DFT results

| Formula | Space group | Case | measured | Theory | Remark | Highest phonon wavenumber at q = 0 (without LO–TO splitting) [cm-1] |
|---|---|---|---|---|---|---|
| CsPbCl₃ | I4/mcm | - | - | PBEsol | without LO-TO splitting | 247 |
| CsAgPo | P4/nmm | - | - | SOGGA | without LO-TO splitting | 99 |
| Ca4N2ClI | P-6m2 | - | - | PET-OMat-S (machine-learned potential) | without LO-TO splitting | 471 |
| ZrZnSn₂ | P4/mmm | at 1.5 GPa | - | r2SCAN | without LO-TO splitting | 188 |
| BaCaCO₃F₂ | P6₃/mmc | - | - | r²SCAN+D4 | without LO-TO splitting | 1479 |
| V₅Pt | Cmmm | - | - | PET-OMat-S (machine-learned potential) | without LO-TO splitting | 284 |
| Cu2ZnSiSe2Te2 | Fmm2 | +2% uniaxial strain along [001] | - | PBEsol | without LO-TO splitting | 367 |
| ordered ZnSe₀.₈Te₀.₂ | R3m | - | - | HSE06 | without LO-TO splitting | 239 |
| LaInSe₃ | Pnma | - | - | r2SCAN | without LO-TO splitting | 194 |
| Ti2CSi | P63/mmc | +0.5% biaxial strain in the (0001) plane | - | r2SCAN | without LO-TO splitting | 624 |
| BaLa₂ZnSe₅ | I4/mcm | on the lattice of BaLa2ZnS5 | - | r2SCAN | without LO-TO splitting | 292 |
| ordered Cd₀.₇₅Zn₀.₂₅S₀.₇₅Te₀.₂₅ | Pm | -1% biaxial strain in the (010) plane | - | Stillinger-Weber (force field) | without LO-TO splitting | 432 |
| Ta2N | P-31m | - | - | PET-MAD-S 1.6 (machine-learned potential) | without LO-TO splitting | 574 |
| Hf₈Rh₂AgAu | I4/mmm | -1% biaxial strain in the (110) plane | - | PET-MAD-S 1.6 (machine-learned potential) | without LO-TO splitting | 167 |
| Cs2VI3F | Immm | +3% uniaxial strain along [010], other dimensions held | - | r2SCAN | without LO-TO splitting | 250 |
| L10 VRh | - | - | - | PBEsol | without LO-TO splitting | 256 |
| FrTl₂NbS₄ | I-42m | - | - | r2SCAN | without LO-TO splitting | 417 |
| Li2ZnGeS4 | I-42m | - | - | r2SCAN | without LO-TO splitting | 401 |
| Ni₃AgN | Pm-3m | +3% biaxial strain in the (001) plane | - | PET-OMat-S (machine-learned potential) | without LO-TO splitting | 603 |
| zinc-blende ZnO | - | +2.4% uniaxial strain along [001] | unstrained ZnO (P63mc): highest zone-centre phonon 551.7 cm⁻¹ (single crystal, 10 K, inelastic neutron scattering) | PBEsol | without LO-TO splitting | 394 |
| Br | P21/c | - | Br (Cmce): highest zone-centre phonon 302 cm⁻¹ (Raman spectroscopy) | PET-MAD-S 1.6+D3(BJ) (machine-learned potential) | doubtful: it relaxed to a cell whose proportions differ from the given one's by over 8%; without LO-TO splitting | 263 |
| BaRhGa₃ | I4mm | - | - | MACE-MPA-0 (machine-learned potential) | without LO-TO splitting | 165 |
| InSnSb | F-43m | on the lattice of InSnBi | - | PBEsol | doubtful; without LO-TO splitting | 82 |
| ordered Ta₀.₂₅Nb₀.₇₅As₀.₅P₀.₅ | Cm | -3.6% biaxial strain in the (001) plane, other dimensions held | - | PBEsol | without LO-TO splitting | 448 |
| LuNi₂Si₂ | I4/mmm | -1% uniaxial strain along [100] | - | r2SCAN | without LO-TO splitting | 428 |
| YZn₂AlSi | Imm2 | - | - | PET-OMat-S (machine-learned potential) | without LO-TO splitting | 374 |
| SnGeSi | C2/m | -2.4% biaxial strain in the (100) plane | - | PET-OMAD-S (machine-learned potential) | without LO-TO splitting | 459 |
| Pb₄CdSTe₄ | R-3m | at 2 GPa | - | r2SCAN | without LO-TO splitting | 198 |
| YAlN₂ | P3m1 | -0.5% biaxial strain in the (10-10) plane | - | PBEsol | without LO-TO splitting | 709 |
| TiNbVW | F-43m | +0.75% biaxial strain in the (001) plane | - | PBEsol | without LO-TO splitting | 239 |
| Cu₄ZrS₄ | I-42m | +0.8% biaxial strain in the (110) plane | - | r2SCAN | without LO-TO splitting | 422 |
| ordered Hg₀.₄Cd₀.₆S₀.₈Se₀.₂ | R3m | +3% biaxial strain in the (0001) plane, other dimensions held | - | PET-OMat-S (machine-learned potential) | without LO-TO splitting | 256 |